Relaxed structures from a DFT study of Sc on Y's site in YOF (R-3m)

They can include metastable forms and reference structures, such as a clean host or a free molecule. Learned potentials proposed many of the starting structures, and made any amorphous part.

A periodic cell (F22O22ScY21, charge -3, atomic moments summing to 0.7 μB), relaxed in r2SCAN with forces of up to 0.13 eV/Å left:
66
Lattice="7.5924 -6.5752 0 -7.5924 -2.1917 6.2998 -1.8981 -7.6711 -6.2998" pbc="T T T"
F -0.001 -8.778 -5.611
Y -1.918 -9.883 -4.558
Y 1.897 -9.838 -4.562
Y 3.843 -13.151 -4.502
O 3.741 -10.975 -3.991
O -0.011 -10.938 -3.991
O -1.893 -7.724 -4.047
O 1.894 -7.665 -4.014
O -0.003 -13.137 -2.279
O -5.708 -9.856 -2.305
O 1.908 -9.888 -2.294
O 5.695 -9.818 -2.267
O -1.892 -9.739 -2.268
O 0.014 -6.647 -2.251
O -3.812 -6.672 -2.208
O 3.696 -6.639 -2.228
Sc -1.885 -7.485 -1.913
Y 3.858 -11 -1.728
Y -3.775 -10.874 -1.712
Y -0.027 -10.926 -1.713
Y -5.726 -7.688 -1.692
Y 1.875 -7.72 -1.707
Y -0.037 -4.409 -1.729
F -5.701 -12.038 -0.671
F -1.892 -12.014 -0.697
F 1.91 -12.034 -0.693
F -7.594 -8.784 -0.661
F 3.8 -8.809 -0.67
F -1.882 -5.484 -0.654
F 1.874 -5.467 -0.676
F 0.004 -2.206 -0.669
F -3.933 -8.828 -0.577
F 0.066 -8.809 -0.619
F -1.912 -7.677 0.515
F -1.898 -14.247 0.642
F -3.8 -11.035 0.707
F -0.011 -11.008 0.68
F 5.688 -7.671 0.678
F -5.769 -7.629 0.691
F 1.964 -7.643 0.685
F -3.777 -4.387 0.685
F -0.002 -4.368 0.689
F 3.801 -4.371 0.674
Y 3.795 -8.776 1.726
Y 1.954 -5.453 1.735
Y -5.734 -5.442 1.737
Y -1.91 -12.14 1.761
Y -7.605 -8.76 1.759
Y -3.687 -8.707 1.784
Y -0.125 -8.704 1.773
Y -1.9 -5.616 1.796
O -1.906 -9.999 2.228
O -3.911 -6.52 2.234
O 0.12 -6.514 2.219
O 1.891 -9.844 2.274
O -7.574 -6.582 2.311
O 3.827 -6.567 2.314
O -1.897 -3.274 2.308
O -5.7 -5.496 4.012
O 0.103 -8.828 4.056
O -1.899 -5.341 4.066
Y -1.897 -9.745 4.496
Y -3.699 -6.632 4.493
Y -0.104 -6.631 4.478
Y -5.668 -3.33 4.561
F -1.899 -7.665 5.71

A periodic cell (F22O22ScY21, charge -4), relaxed in r2SCAN with forces of up to 0.15 eV/Å left:
66
Lattice="7.5924 -6.5752 0 -7.5924 -2.1917 6.2998 -1.8981 -7.6711 -6.2998" pbc="T T T"
F 0.019 -8.795 -5.621
Y 1.927 -9.874 -4.572
Y 3.831 -13.279 -4.475
Y -1.987 -9.848 -4.514
O -1.778 -7.652 -4.059
O 3.797 -10.995 -4.002
O 0.037 -10.932 -3.988
O 1.911 -7.695 -3.998
O 0.027 -13.176 -2.29
O 1.936 -9.881 -2.284
O 5.719 -9.857 -2.327
O -0.082 -6.631 -2.262
O -5.764 -9.921 -2.246
O -1.764 -9.9 -2.236
O 3.673 -6.646 -2.235
O -3.688 -6.483 -2.198
Sc -2.114 -7.845 -1.969
Y -3.77 -10.837 -1.788
Y -5.58 -7.729 -1.774
Y 0.055 -11.008 -1.715
Y 3.856 -10.917 -1.698
Y 1.815 -7.704 -1.701
Y -0.021 -4.43 -1.71
F -5.695 -12.084 -0.672
F -1.858 -12.072 -0.67
F 1.926 -12.093 -0.698
F -7.559 -8.769 -0.658
F 3.836 -8.77 -0.672
F 1.868 -5.504 -0.687
F -0.016 -2.213 -0.673
F 0.087 -8.87 -0.605
F -3.758 -8.771 -0.623
F -1.876 -5.301 -0.573
F -1.874 -7.663 0.509
F 5.71 -7.677 0.618
F -1.892 -14.285 0.669
F -3.802 -10.994 0.662
F 0.025 -11.044 0.684
F -5.66 -7.689 0.675
F 1.95 -7.681 0.683
F -3.876 -4.353 0.682
F 3.807 -4.39 0.658
F 0.083 -4.341 0.699
Y -1.902 -12.137 1.706
Y -7.53 -8.784 1.735
Y -5.723 -5.441 1.746
Y 1.932 -5.428 1.728
Y -3.662 -8.701 1.8
Y -0.089 -8.708 1.774
Y 3.873 -8.746 1.786
Y -1.884 -5.639 1.773
O -1.883 -10.01 2.195
O -3.894 -6.511 2.236
O 0.119 -6.526 2.231
O -1.903 -3.421 2.235
O 1.887 -9.855 2.306
O -7.586 -6.622 2.303
O 3.746 -6.53 2.265
O -5.701 -5.528 4.015
O 0.103 -8.826 4.066
O -1.868 -5.359 4.067
Y -1.899 -9.745 4.465
Y -3.665 -6.637 4.498
Y -0.071 -6.628 4.5
Y -5.689 -3.359 4.585
F -1.893 -7.688 5.704

A periodic cell (F22O22ScY21, charge -4), relaxed in r2SCAN with forces of up to 0.15 eV/Å left:
66
Lattice="7.5924 -6.5752 0 -7.5924 -2.1917 6.2998 -1.8981 -7.6711 -6.2998" pbc="T T T"
F -0.047 -8.754 -5.601
Y 3.812 -13.176 -4.579
Y 1.947 -9.887 -4.582
Y -1.897 -9.963 -4.478
O 1.901 -7.78 -4.07
O 3.807 -11.01 -3.985
O 0.107 -10.891 -4.04
O -1.913 -7.664 -3.97
O -5.708 -9.865 -2.303
O 1.93 -9.865 -2.29
O 5.684 -9.86 -2.282
O -3.725 -6.607 -2.258
O 0.104 -13.203 -2.207
O -1.912 -9.66 -2.2
O -0.191 -6.686 -2.198
Sc -1.947 -7.655 -1.859
Y -3.707 -11.013 -1.802
Y -0.083 -10.975 -1.776
Y 1.868 -7.579 -1.792
Y 0.077 -4.47 -1.799
Y 3.798 -10.956 -1.688
Y -5.64 -7.703 -1.73
Y 5.743 -7.681 -1.714
F 1.937 -12.068 -0.685
F -5.707 -12.014 -0.657
F 0.068 -8.823 -0.661
F 3.814 -8.774 -0.66
F -0.02 -2.183 -0.655
F -1.905 -12.035 -0.605
F -7.57 -8.757 -0.637
F -3.86 -8.808 -0.642
F 1.86 -5.501 -0.581
F -1.907 -5.407 -0.636
F -5.705 -7.65 0.639
F -1.903 -7.689 0.597
F 0.031 -4.354 0.621
F -1.92 -14.253 0.663
F -3.774 -10.988 0.687
F -0.001 -11.003 0.674
F 1.913 -7.664 0.679
F 5.696 -7.655 0.698
F -3.851 -4.361 0.694
F 3.794 -4.398 0.661
Y -0.024 -8.806 1.687
Y 3.722 -8.749 1.73
Y -1.944 -12.027 1.765
Y -7.515 -8.725 1.816
Y -3.878 -8.686 1.787
Y -5.694 -5.591 1.817
Y -1.792 -5.412 1.775
Y 1.793 -5.408 1.844
O -0.006 -6.692 2.237
O -7.721 -6.529 2.246
O -3.688 -6.509 2.243
O -2.015 -3.211 2.235
O 1.861 -9.87 2.304
O -1.906 -9.848 2.295
O 3.804 -6.547 2.305
O -0.004 -8.736 4.018
O -3.707 -8.842 4.065
O -2.025 -5.544 4.074
O -5.716 -5.354 4.079
Y -3.933 -6.651 4.52
Y -0.028 -6.448 4.51
Y -5.709 -3.225 4.602
F -1.9 -7.689 5.645

A periodic cell (F22O22ScY21, charge +3, atomic moments summing to 0.9 μB), relaxed in r2SCAN with forces of up to 0.84 eV/Å left:
66
Lattice="7.5924 -6.5752 0 -7.5924 -2.1917 6.2998 -1.8981 -7.6711 -6.2998" pbc="T T T"
F -0.358 -8.572 -5.287
Y 3.589 -13.023 -4.847
Y 1.866 -9.818 -4.538
O 1.936 -14.181 -3.955
O -0.006 -10.999 -4.017
O 3.745 -10.988 -3.974
O 1.916 -7.627 -4.029
O -2.331 -7.429 -3.497
O -3.272 -6.864 -2.641
O -0.032 -13.182 -2.269
O -5.704 -9.892 -2.296
O 1.902 -9.813 -2.261
O 5.714 -9.83 -2.316
O -1.821 -9.738 -2.288
O -0.111 -6.719 -2.308
Y 0.04 -10.989 -1.751
Y 5.727 -7.648 -1.775
Y -3.809 -10.933 -1.708
Y 3.839 -10.775 -1.692
Y -5.816 -7.782 -1.702
Y 1.932 -7.641 -1.736
Y -0.035 -4.405 -1.741
Sc -1.626 -7.845 -1.471
F 2.256 -12.249 -1.027
F -3.775 -8.651 -0.752
F -1.998 -5.538 -0.758
F -1.905 -12.044 -0.684
F -7.571 -8.81 -0.663
F 3.868 -8.711 -0.664
F 1.824 -5.506 -0.737
F 0.027 -2.241 -0.669
F -5.848 -11.948 -0.573
F 0.042 -8.789 -0.621
F 0.147 -11.073 0.577
F -1.848 -7.688 0.627
F 3.705 -4.357 0.601
F -1.915 -14.38 0.74
F -3.802 -10.956 0.678
F 1.947 -7.654 0.709
F -5.725 -7.627 0.667
F -0.051 -4.423 0.678
F -3.827 -4.335 0.674
F 5.838 -7.575 0.756
Y -1.888 -12.058 1.712
Y -3.756 -8.772 1.709
Y -7.475 -8.671 1.708
Y -5.673 -5.463 1.747
Y -1.935 -5.486 1.736
Y 1.86 -5.511 1.742
Y -0.025 -2.367 1.7
Y 0.043 -8.765 1.764
Y 3.804 -8.76 1.757
O -1.846 -9.88 2.239
O -3.793 -6.588 2.249
O 1.909 -9.855 2.311
O -7.597 -6.575 2.311
O -0.037 -6.573 2.299
O -1.902 -3.292 2.313
O -3.776 -8.769 3.976
O 0.002 -8.75 4.026
O -5.719 -5.492 3.977
O -1.958 -5.436 4.034
Y -3.846 -6.566 4.505
Y -0.046 -6.554 4.551
Y -5.729 -3.312 4.55
F -1.947 -7.642 5.543

A periodic cell (F44O44ScY43), relaxed in r2SCAN:
132
Lattice="-1.8981 -1.0959 12.5995 -11.3886 2.1917 -6.2998 3.7962 -10.9587 -6.2998" pbc="T T T"
O -7.59 -8.769 -10.289
O -5.794 -7.734 -8.573
O -7.59 -4.383 -8.594
Sc -7.59 -8.77 -8.196
Y -3.82 -8.78 -8.02
Y -5.717 -5.501 -8.021
F -1.901 -9.868 -6.981
F -3.824 -6.594 -7.002
F -7.59 -6.549 -6.983
F -9.481 -3.295 -6.981
F -7.59 -8.767 -5.656
F -3.783 -8.762 -5.606
F 0.007 -8.773 -5.61
F -9.499 -5.477 -5.606
F -5.683 -5.479 -5.608
F -1.905 -5.488 -5.617
F -7.598 -2.186 -5.605
F -9.495 1.1 -5.609
Y -5.703 -9.856 -4.59
Y -1.892 -9.866 -4.555
Y 1.904 -9.868 -4.565
Y -7.59 -6.592 -4.589
Y -3.794 -6.578 -4.56
Y 0.004 -6.584 -4.555
Y -9.489 -3.287 -4.554
Y -5.693 -3.292 -4.561
Y -7.592 0 -4.56
O -5.691 -7.672 -4.01
O -1.891 -7.674 -4.002
O 1.903 -7.691 -3.997
O -7.593 -4.386 -4.01
O -3.792 -4.385 -4.003
O -9.503 -1.086 -3.992
O -5.693 -1.097 -4.007
O -5.694 -9.862 -2.297
O -1.884 -9.87 -2.283
O 2.003 -9.924 -2.275
O -7.589 -6.581 -2.296
O -3.789 -6.58 -2.287
O 0.014 -6.586 -2.283
O -9.488 -3.279 -2.281
O -5.691 -3.291 -2.286
O -1.891 -3.291 -2.289
O -7.585 -0.004 -2.291
O -3.791 -0.002 -2.288
O -11.385 0.116 -2.274
Y -9.486 -7.673 -1.741
Y -5.692 -7.674 -1.738
Y -1.888 -7.678 -1.73
Y 1.925 -7.692 -1.722
Y -7.591 -4.389 -1.737
Y -3.79 -4.388 -1.731
Y 0.007 -4.392 -1.731
Y -9.49 -1.069 -1.722
Y -5.686 -1.1 -1.732
Y -1.886 -1.095 -1.744
F -7.59 -8.77 -0.678
F -3.792 -8.768 -0.68
F 0.033 -8.787 -0.701
F -9.488 -5.483 -0.681
F -5.688 -5.483 -0.679
F -1.891 -5.483 -0.678
F -7.588 -2.189 -0.681
F -3.785 -2.193 -0.68
F 0.007 -2.192 -0.68
F -9.463 1.078 -0.681
F -0.006 -10.952 0.691
F -9.487 -7.681 0.689
F -5.696 -7.675 0.692
F -1.886 -7.677 0.688
F -7.589 -4.394 0.692
F -3.785 -4.383 0.697
F 0.006 -4.381 0.691
F -9.489 -1.109 0.692
F -5.68 -1.098 0.696
F -1.885 -1.094 0.689
Y -7.592 -8.771 1.738
Y -3.798 -8.769 1.746
Y 0.003 -8.768 1.74
Y -9.487 -5.484 1.738
Y -5.693 -5.486 1.745
Y -1.892 -5.477 1.747
Y -11.386 -2.194 1.738
Y -7.591 -2.193 1.738
Y -3.789 -2.194 1.741
Y 0.004 -2.191 1.736
O -5.709 -9.856 2.308
O -1.901 -9.862 2.297
O 1.899 -9.863 2.289
O -7.591 -6.597 2.307
O -3.79 -6.577 2.296
O 0.001 -6.573 2.299
O -9.488 -3.294 2.293
O -5.69 -3.293 2.294
O -1.877 -3.279 2.308
O -11.385 -0.003 2.287
O -7.588 0 2.289
O -3.775 0.005 2.306
O -3.804 -8.772 4.019
O 0.001 -8.766 4.012
O -5.701 -5.49 4.018
O -1.896 -5.471 4.019
O -11.387 -2.193 4.01
O -7.591 -2.194 4.013
O -3.797 -2.198 4.008
Y -1.9 -9.864 4.569
Y -3.797 -6.577 4.57
Y 0.002 -6.571 4.569
Y -9.49 -3.287 4.567
Y -5.698 -3.296 4.569
Y -1.892 -3.26 4.578
Y -11.384 0.003 4.558
Y -7.59 0.003 4.562
Y -3.766 -0.015 4.577
F 0.006 -10.961 5.619
F -1.897 -7.673 5.619
F -7.601 -4.392 5.617
F -3.793 -4.381 5.615
F 0.003 -4.355 5.598
F -9.491 -1.094 5.619
F -5.688 -1.099 5.616
F -1.919 -1.112 5.616
F 0.003 -6.575 6.987
F -5.696 -3.293 6.986
F -1.893 -3.302 6.991
F -7.597 0.002 6.992
Y -3.793 -4.386 8.037
Y -5.69 -1.097 8.036
Y -1.881 -1.089 8.007
O -1.896 -5.491 8.593
O -3.791 -2.193 8.584
O -1.889 -1.095 10.301

A periodic cell (F44O44ScY43, charge +2), relaxed in r2SCAN:
132
Lattice="-1.8981 -1.0959 12.5995 -11.3886 2.1917 -6.2998 3.7962 -10.9587 -6.2998" pbc="T T T"
O -7.663 -8.722 -10.365
O -5.754 -7.798 -8.554
O -7.548 -4.362 -8.59
Y -3.749 -8.786 -8.026
Y -5.693 -5.522 -8.035
Sc -7.326 -8.92 -7.777
F -7.769 -6.723 -7.092
F -1.886 -9.871 -6.985
F -3.811 -6.605 -7.014
F -9.467 -3.256 -6.995
F -7.51 -8.807 -5.66
F -0.021 -8.746 -5.662
F -5.754 -5.539 -5.674
F -3.769 -8.774 -5.596
F -9.523 -5.45 -5.63
F -1.897 -5.498 -5.632
F -7.589 -2.187 -5.61
F -9.597 1.157 -5.524
Y 1.797 -9.796 -4.817
Y -7.577 -6.577 -4.574
Y -3.794 -6.585 -4.584
Y -0.007 -6.545 -4.561
Y -5.697 -3.288 -4.573
Y -7.586 -0.006 -4.551
Y -5.663 -9.88 -4.522
Y -1.91 -9.861 -4.541
Y -9.475 -3.292 -4.543
O -5.688 -7.679 -4.01
O -1.874 -7.673 -4.011
O -7.588 -4.398 -4.017
O -3.809 -4.399 -4.04
O -9.498 -1.103 -3.989
O -5.698 -1.1 -4.008
O 1.87 -7.735 -3.939
O 2.855 -10.401 -2.969
O -5.691 -9.861 -2.27
O -7.576 -6.576 -2.303
O -3.78 -6.577 -2.31
O 0.002 -6.527 -2.27
O -9.466 -3.29 -2.278
O -5.688 -3.293 -2.298
O -1.907 -3.286 -2.317
O -7.578 -0.008 -2.29
O -3.793 -0.002 -2.302
O -1.917 -9.864 -2.245
O -11.312 0.116 -2.243
Y -9.455 -7.665 -1.757
Y -1.909 -7.646 -1.762
Y -1.901 -1.108 -1.772
Y -5.682 -7.662 -1.738
Y 1.946 -7.489 -1.705
Y -7.572 -4.391 -1.729
Y -3.798 -4.383 -1.747
Y -0.014 -4.342 -1.748
Y -9.444 -1.118 -1.71
Y -5.677 -1.108 -1.73
F 0.456 -9.018 -1.069
F -7.587 -8.763 -0.67
F -3.796 -8.734 -0.668
F -9.477 -5.484 -0.681
F -5.671 -5.483 -0.683
F -1.912 -5.469 -0.673
F -7.556 -2.195 -0.658
F -3.789 -2.194 -0.686
F -0.007 -2.183 -0.672
F -9.414 1.057 -0.631
F -1.709 -7.758 0.565
F -0.032 -10.93 0.67
F -9.506 -7.667 0.67
F -5.698 -7.663 0.698
F -7.58 -4.414 0.708
F -3.778 -4.356 0.709
F 0.017 -4.377 0.684
F -9.473 -1.11 0.705
F -5.64 -1.076 0.733
F -1.914 -1.075 0.67
Y -3.776 -8.774 1.714
Y -7.524 -8.735 1.732
Y -9.471 -5.482 1.733
Y -5.666 -5.48 1.727
Y -1.869 -5.472 1.731
Y 0.011 -2.253 1.739
Y -11.37 -2.182 1.735
Y -7.579 -2.2 1.747
Y -3.782 -2.196 1.735
Y 0.033 -8.771 1.766
O -1.89 -9.855 2.282
O 1.934 -9.871 2.261
O -5.677 -9.85 2.292
O -7.583 -6.611 2.313
O -3.737 -6.592 2.251
O 0.008 -6.569 2.308
O -9.482 -3.294 2.296
O -5.681 -3.296 2.302
O -1.855 -3.27 2.309
O -11.385 0.012 2.292
O -7.575 -0.009 2.317
O -3.74 0.067 2.371
O -3.787 -8.762 3.997
O 0.027 -8.768 3.989
O -5.683 -5.522 3.994
O -1.881 -5.451 4.01
O -11.386 -2.178 4.003
O -7.589 -2.19 4.03
O -3.789 -2.239 4.011
Y -1.906 -9.851 4.52
Y -3.766 -6.577 4.555
Y 0.013 -6.571 4.574
Y -9.47 -3.253 4.571
Y -5.706 -3.344 4.569
Y -1.867 -3.272 4.571
Y -3.918 -0.124 4.605
Y -11.4 0.01 4.561
Y -7.612 0.005 4.591
F -0.003 -10.949 5.539
F -1.851 -0.855 5.511
F -1.873 -7.665 5.602
F -7.577 -4.416 5.611
F -3.783 -4.392 5.61
F 0.017 -4.368 5.606
F -5.694 -1.131 5.606
F -9.539 -1.068 5.655
F -1.885 -3.202 6.921
F 0.016 -6.606 7.014
F -5.698 -3.29 6.979
F -7.583 -0.006 6.983
Y -3.811 -4.384 8.004
Y -5.702 -1.104 8.04
Y -1.894 -1.093 8.025
O -1.899 -5.45 8.561
O -3.788 -2.187 8.561
O -1.899 -1.091 10.294

A periodic cell (F44O44ScY43, charge -2), relaxed in r2SCAN:
132
Lattice="-1.8981 -1.0959 12.5995 -11.3886 2.1917 -6.2998 3.7962 -10.9587 -6.2998" pbc="T T T"
O -7.586 -8.769 -10.291
O -7.591 -4.362 -8.6
O -5.881 -7.784 -8.503
Sc -7.609 -8.786 -8.187
Y -3.813 -8.666 -8.094
Y -5.614 -5.551 -8.091
F -1.87 -9.885 -6.973
F -7.595 -6.506 -6.956
F -9.476 -3.281 -6.982
F -3.796 -6.58 -6.9
F -7.573 -8.758 -5.686
F -3.759 -8.752 -5.597
F 0.027 -8.766 -5.615
F -9.504 -5.458 -5.603
F -5.662 -5.464 -5.595
F -1.884 -5.473 -5.611
F -7.595 -2.198 -5.614
F -9.499 1.084 -5.638
Y -5.672 -9.85 -4.612
Y -1.876 -9.857 -4.578
Y 1.939 -9.864 -4.566
Y -7.574 -6.574 -4.61
Y -3.776 -6.567 -4.555
Y 0.011 -6.571 -4.569
Y -5.677 -3.292 -4.576
Y -7.577 -0.028 -4.569
Y -9.478 -3.283 -4.547
O -5.683 -7.668 -4.023
O -1.874 -7.665 -4.002
O 1.895 -7.681 -4.008
O -7.581 -4.38 -4.013
O -3.774 -4.371 -4.001
O -9.5 -1.092 -4.001
O -5.664 -1.103 -4.022
O -5.673 -9.855 -2.304
O -1.868 -9.859 -2.296
O 1.995 -9.895 -2.28
O -7.575 -6.567 -2.302
O -3.776 -6.57 -2.285
O 0.023 -6.568 -2.287
O -9.469 -3.274 -2.278
O -5.682 -3.285 -2.293
O -1.88 -3.281 -2.3
O -7.569 -0.012 -2.303
O -3.772 -0.009 -2.303
O -11.364 0.093 -2.274
Y -1.874 -1.091 -1.755
Y -9.461 -7.664 -1.737
Y -5.683 -7.665 -1.748
Y -1.872 -7.671 -1.721
Y 1.956 -7.677 -1.732
Y -7.575 -4.379 -1.728
Y -3.787 -4.373 -1.721
Y 0.02 -4.381 -1.738
Y -5.687 -1.076 -1.745
Y -9.465 -1.047 -1.73
F -7.576 -8.763 -0.699
F -3.774 -8.76 -0.694
F 0.048 -8.778 -0.713
F -9.482 -5.47 -0.69
F -5.676 -5.471 -0.69
F -1.875 -5.465 -0.695
F -7.569 -2.173 -0.682
F -3.775 -2.181 -0.695
F 0.006 -2.185 -0.699
F -9.431 1.06 -0.659
F -5.683 -7.668 0.606
F 0.026 -10.942 0.678
F -9.5 -7.674 0.665
F -1.849 -7.668 0.665
F -7.585 -4.359 0.67
F -3.766 -4.356 0.676
F 0.031 -4.364 0.67
F -9.471 -1.112 0.697
F -5.662 -1.098 0.69
F -1.879 -1.09 0.67
Y 0.001 -8.761 1.737
Y -9.505 -5.455 1.732
Y -1.856 -5.452 1.741
Y -11.367 -2.173 1.739
Y -7.559 -2.2 1.737
Y -3.782 -2.201 1.735
Y 0.024 -2.161 1.737
Y -7.494 -8.712 1.812
Y -3.877 -8.718 1.803
Y -5.689 -5.581 1.807
O -5.69 -9.978 2.235
O -7.688 -6.515 2.24
O -3.687 -6.517 2.242
O -1.879 -9.857 2.286
O 1.924 -9.857 2.277
O 0.024 -6.566 2.299
O -9.475 -3.264 2.293
O -5.674 -3.28 2.289
O -1.862 -3.26 2.297
O -11.362 0.02 2.281
O -7.569 0.008 2.28
O -3.763 0.013 2.29
O 0.034 -8.756 4.006
O -1.878 -5.458 4.017
O -11.377 -2.179 4.006
O -7.581 -2.171 4.012
O -3.766 -2.178 4.002
O -3.696 -8.821 4.063
O -5.686 -5.373 4.068
Y -3.872 -6.622 4.503
Y -1.859 -9.87 4.562
Y -0.002 -6.556 4.564
Y -9.467 -3.297 4.561
Y -5.676 -3.257 4.564
Y -1.875 -3.271 4.565
Y -11.366 0.017 4.567
Y -7.573 0.019 4.564
Y -3.744 0.004 4.554
F 0.029 -10.972 5.609
F -1.862 -7.662 5.628
F -7.596 -4.358 5.63
F -3.759 -4.354 5.629
F 0.024 -4.347 5.606
F -9.477 -1.094 5.604
F -5.654 -1.071 5.612
F -1.887 -1.095 5.609
F 0.005 -6.542 6.981
F -5.674 -3.277 6.986
F -1.862 -3.28 6.991
F -7.566 -0.009 6.964
Y -3.778 -4.376 8.017
Y -5.682 -1.069 8.026
Y -1.862 -1.076 8.001
O -1.881 -5.471 8.59
O -3.768 -2.18 8.572
O -1.874 -1.088 10.291

A periodic cell (F44O44ScY43, charge -4), relaxed in r2SCAN:
132
Lattice="-1.8981 -1.0959 12.5995 -11.3886 2.1917 -6.2998 3.7962 -10.9587 -6.2998" pbc="T T T"
O -7.618 -8.769 -10.296
O -7.618 -4.379 -8.605
O -5.889 -7.789 -8.519
Sc -7.642 -8.752 -8.191
Y -3.844 -8.694 -8.109
Y -5.628 -5.571 -8.12
F -1.896 -9.886 -6.963
F -7.616 -6.539 -6.979
F -9.505 -3.292 -6.994
F -3.839 -6.603 -6.898
F -7.598 -8.777 -5.696
F -9.523 1.105 -5.659
F -3.775 -8.757 -5.586
F -0.005 -8.784 -5.609
F -9.516 -5.486 -5.629
F -5.694 -5.478 -5.611
F -1.922 -5.49 -5.608
F -7.597 -2.211 -5.637
Y -5.706 -9.866 -4.628
Y -1.905 -9.86 -4.573
Y 1.922 -9.888 -4.572
Y -7.617 -6.564 -4.617
Y -3.806 -6.577 -4.555
Y -0.009 -6.586 -4.586
Y -5.729 -3.306 -4.578
Y -7.569 -0.021 -4.582
Y -9.604 -3.226 -4.481
O -9.407 -1.034 -4.065
O -5.713 -7.677 -4.038
O -1.897 -7.671 -4
O 1.87 -7.692 -4.011
O -7.605 -4.395 -4.02
O -3.809 -4.385 -4.01
O -5.677 -1.119 -4.02
O -5.71 -9.868 -2.311
O -1.903 -9.867 -2.295
O 1.94 -9.894 -2.285
O -7.606 -6.592 -2.317
O -3.806 -6.583 -2.293
O -0.004 -6.584 -2.292
O -5.699 -3.292 -2.293
O -1.915 -3.29 -2.303
O -7.582 -0.01 -2.31
O -3.801 -0.012 -2.296
O -9.4 -3.333 -2.227
O -11.399 0.205 -2.206
Y -5.716 -7.683 -1.766
Y -9.589 -1.108 -1.798
Y -9.507 -7.656 -1.748
Y -1.902 -7.68 -1.712
Y 1.926 -7.681 -1.728
Y -7.581 -4.405 -1.733
Y -3.813 -4.384 -1.717
Y -0.013 -4.392 -1.749
Y -5.739 -1.078 -1.746
Y -1.904 -1.099 -1.743
F -7.605 -8.759 -0.712
F -3.82 -8.774 -0.714
F 0.017 -8.796 -0.722
F -9.505 -5.503 -0.681
F -5.703 -5.504 -0.699
F -1.905 -5.478 -0.702
F -7.579 -2.177 -0.667
F -3.811 -2.183 -0.704
F -0.029 -2.194 -0.712
F -9.418 1.049 -0.645
F -5.713 -7.684 0.589
F -1.896 -7.709 0.635
F -3.828 -4.364 0.647
F 0 -4.369 0.596
F -0.026 -10.965 0.679
F -9.531 -7.697 0.654
F -7.615 -4.373 0.666
F -9.506 -1.121 0.713
F -5.706 -1.086 0.687
F -1.919 -1.072 0.65
Y -0.034 -8.797 1.73
Y -9.538 -5.469 1.713
Y -7.602 -2.213 1.725
Y -3.852 -2.196 1.726
Y -7.525 -8.733 1.805
Y -3.901 -8.698 1.805
Y -5.7 -5.607 1.802
Y -1.807 -5.403 1.804
Y -0.003 -2.277 1.815
Y -11.396 -2.186 1.751
O -5.706 -9.975 2.221
O -0.016 -6.687 2.24
O -7.727 -6.528 2.216
O -3.698 -6.515 2.229
O -2.008 -3.204 2.231
O -1.92 -9.876 2.289
O 1.901 -9.881 2.261
O -9.507 -3.283 2.298
O -5.73 -3.293 2.284
O -11.398 0.01 2.285
O -7.599 0.001 2.279
O -3.797 0.018 2.29
O 0.007 -8.774 3.996
O -11.405 -2.188 4.015
O -7.616 -2.18 4.011
O -3.812 -2.181 3.993
O -3.728 -8.842 4.062
O -2.03 -5.535 4.074
O -5.724 -5.373 4.06
Y -3.926 -6.646 4.5
Y -0.035 -6.447 4.496
Y -1.808 -3.337 4.496
Y -1.877 -9.86 4.561
Y -9.494 -3.318 4.574
Y -5.691 -3.261 4.558
Y -11.41 0.013 4.582
Y -7.606 0.007 4.555
Y -3.772 -0.029 4.553
F -0.006 -10.97 5.602
F -1.893 -7.698 5.647
F -7.616 -4.377 5.62
F -9.501 -1.095 5.592
F -5.692 -1.085 5.611
F -1.956 -1.102 5.631
F -3.818 -4.351 5.653
F -0.008 -4.362 5.708
F -7.575 -0.011 6.945
F -0.024 -6.558 6.989
F -5.715 -3.282 6.989
F -1.896 -3.294 7.009
Y -3.812 -4.381 8.004
Y -5.713 -1.081 8.037
Y -1.893 -1.097 7.991
O -1.916 -5.487 8.585
O -3.802 -2.191 8.574
O -1.911 -1.095 10.293
